Crystal	Space group	System	lab value	Theory	Remark	Result
LiZnAsO4	Imma, no. 74	-	-	r²SCAN	-	magnetic moment 0.00 μB/atom
Gd3CuO6	P-1, no. 2	element: Cu	-	harmonic phonons (r2SCAN+U, with PBEsol's Born charges)	-	lowest ω_opt(Γ) (r2SCAN+U, < 0 if imaginary) 53 cm^-1; ω_max(Γ) (r2SCAN+U, no LO-TO splitting) 639 cm^-1; minimum phonon frequency over cell-doubling q-points calculated with r2SCAN+U (negative values indicate imaginary modes) 45 cm^-1; frequency of the most unstable phonon mode from r²SCAN+U (negative, or 0 if all modes are stable) 0 cm^-1; upper limit of the r²SCAN+U phonon spectrum 651 cm^-1; mean phonon wavenumber at the r²SCAN+U level 312 cm^-1
Li2SnGeS4	I-42m, no. 121	-	-	G0W0 from r2SCAN (with r2SCAN's spin-orbit coupling added)	-	theoretical lowest direct G₀W₀ quasiparticle gap including SOC 2.62 eV; theoretical direct QP gap minus fundamental QP gap (G_0W_0, SOC included) 0.05 eV
CsCl-type strontia(100) slab	-	-	-	r²SCAN	perhaps lowered by a distortion	E_surf 0.62 J m-2
Ti8O13	C2/m, no. 12	no spin	-	r²SCAN	-	E_f -3.21 eV/atom
CsAgCl4	C2/c	-	-	perturbation theory (r2SCAN)	-	ε_∞ (AMSET input) 4.2
Ba8Ti3Nb4O24	P3m1, no. 156	-	-	r2SCANh	-	electronic part of the relative permittivity (ε_el) 4.60; minimum optical phonon frequency at q = 0 -119 cm^-1; highest Γ-point phonon frequency including LO–TO splitting 877 cm^-1
BaW2O6	Cmcm, no. 63	-	-	HSE06	-	volume per atom 13.9 Å^3/atom
Ba9In4	I4/m, no. 87	-	-	r²SCAN	-	theoretical band-gap energy 0.00 eV
Er11Ir4Tl9(110) slab	Cmmm, no. 65	-	-	r²SCAN	-	E_surf 0.96 J m-2
monoclinic strontium aluminate	-	-	band gap 6.5 eV	HSEsol	-	theoretical band-gap energy 5.94 eV
Sr3Sc2O5I2	I4/mmm, no. 139	-	-	HSE06+D3	-	theoretical band-gap energy 5.31 eV
V6MnGe	P4/mmm, no. 123	-	-	Meep, on r2SCAN	-	wire-grid polarisation extinction ratio for 248 nm light 28.3 dB; transmittance of the wire-grid polariser at a wavelength of 248 nm 54 %
Mg3CdS4(100) slab	Pmn2_1, no. 31	-	-	r²SCAN	-	E_surf 0.60 J m-2
CaCu5-type YCu5(20-21) slab	P6/mmm, no. 191	-	-	r²SCAN	-	E_surf 1.57 J m-2
Ni2Mn3O8	C2/m	-	-	HSE06, on the structure from r2SCAN+U	-	electronic part of the relative permittivity (ε_el) 6.18
ScGaS3	Cmc2_1, no. 36	-	-	HSE06+D3	-	highest Γ-point phonon frequency without LO–TO splitting (HSE06) 391 cm^-1
FeZn	P4/mmm, no. 123	start: PBEsol	-	G0W0 from PBEsol	-	electron lifetime at 2 eV (G0W0 on PBEsol) 2.7 fs; inelastic mean free path λ for electrons at 2 eV from one-shot GW with a PBEsol starting point 1.9 nm; τ_h at 2 eV (G₀W₀, PBEsol starting point) 3.5 fs; hole IMFP at 2 eV from PBEsol-based G0W0 1.0 nm; inelastic mean free path λ for electrons at 5 eV from one-shot GW with a PBEsol starting point 1.5 nm; ratio of majority-spin to minority-spin electron inelastic mean free paths at 2 eV (G0W0 on PBEsol) 9.4
La3AsS6	Cmc2_1, no. 36	-	-	HSE06	-	theoretical smallest direct band-gap energy E_g,dir 2.79 eV
MnCoB	Fmmm, no. 69	-	-	r²SCAN	-	K_0 201 GPa
CdZnTeS	R3m, no. 160	-	-	r2SCAN+rVV10	-	K_0 57 GPa
zinc dichloride	I-42d, no. 122	-	ZnCl2 (P21/c): volume 25.33 Å³/atom (diffraction)	HSE06+D3	-	volume per atom 24.1 Å^3/atom
Hg3BeTe4	P-43m, no. 215	-	-	r2SCAN, of the electrons alone, at long wavelengths	-	Δn 0.000; RI 3.402
Ba3PbCl4F4(102) slab	P4mm, no. 99	-	-	r2SCAN+rVV10	-	E_surf 0.53 J m-2
Ba2Zn3As2O2	I4/mmm, no. 139	-	-	r²SCAN	-	magnetic moment 0.00 μB/atom
CuZn2InSe4	I-42m	-	-	a photodiode's simulation (drift-diffusion, with HSE06's gap and carriers and r2SCAN's spectrum)	-	bandwidth-efficiency product (BEP) 0.00 GHz; photodiode quantum efficiency (QE) at 980 nm 0.00 %
baddeleyite-type NbON	P21/c	-	NbON (P21/c): band gap 2.1 eV (film)	HSE06	-	theoretical smallest direct band-gap energy E_g,dir 2.82 eV
cesium lithium chromate	P2_1/c, no. 14	-	-	HSE06	-	theoretical band-gap energy 4.51 eV
CaIn2Bi	P4/mmm, no. 123	-	-	r2SCAN+rVV10	-	volume per atom 27.4 Å^3/atom
ScB3O6	C2	-	-	r2SCAN+rVV10	-	K_0 72 GPa
Sc4O4TeS2(100) slab	Amm2, no. 38	-	-	r²SCAN	-	E_surf 0.17 J m-2
La4In2O	I4/mmm, no. 139	-	-	r²SCAN	-	volume per atom 30.3 Å^3/atom